{"formula": "ordered In₀.₅Al₀.₅P₀.₅Sb₀.₅", "sg": "P3m1, trigonal", "xc": "DFT-PBE", "calculated bandgap energy [eV]": 0.00}
{"formula": "(112̄0)-oriented Cd₃SSeTe surface", "sg": "P3m1, trigonal", "case": "film thickness 8.7 Å", "xc": "DFT-HSE06", "calculated bandgap energy [eV]": 2.28}
{"formula": "(010)-oriented Ge₂Si₄W₃ surface", "sg": "Fmm2, orthorhombic", "case": "film thickness 6.9 Å", "xc": "DFT-PBEsol", "calculated bandgap energy [eV]": 0.00}
{"formula": "ordered Cs₀.₅Rb₀.₅Cl", "sg": "P4/mmm, tetragonal", "xc": "DFT (LDA)", "calculated bandgap energy [eV]": 4.93}
{"formula": "(010)-oriented ordered Sn₀.₅Si₀.₅O₂ surface", "sg": "Cmmm, orthorhombic", "case": "film thickness 6.4 Å", "xc": "PBE0@PBE", "calculated bandgap energy [eV]": 4.07}
{"formula": "AlN₄Sc₂Y", "sg": "I4̄m2, tetragonal", "xc": "revPBE", "calculated bandgap energy [eV]": 0.42}
{"formula": "(001)-oriented baddeleyite-type NNbO surface", "sg": "P2₁/c, monoclinic", "case": "film thickness 10.2 Å", "xc": "DFT (LDA)", "calculated bandgap energy [eV]": 1.54, "expt.": "NNbO (P21/c): band gap = 2.1 eV (film)"}
{"formula": "(010)-oriented AsGa₃P₂ surface", "sg": "Imm2, orthorhombic", "case": "film thickness 5.8 Å", "xc": "HSE06@PBE", "calculated bandgap energy [eV]": 0.74}
{"formula": "Na3AlGeSe", "sg": "Ima2", "case": "(010) surface, 13.8 Å film", "xc": "HSE06@PBE", "calculated bandgap energy [eV]": 0.96}
{"formula": "(100)-oriented Be₃Ni surface", "sg": "I4/mmm, tetragonal", "case": "film thickness 9.4 Å", "xc": "DFT-PBEsol", "calculated bandgap energy [eV]": 0.00}
{"formula": "ordered TlSe₀.₇₅S₀.₂₅", "sg": "Fmm2, orthorhombic", "xc": "DFT-HSE06", "calculated bandgap energy [eV]": 0.84}
{"formula": "ClIn₂Sb", "sg": "P6̄m2, hexagonal", "case": "isolated sheet, 1 layer thick", "xc": "DFT-HSE06", "calculated bandgap energy [eV]": 1.45}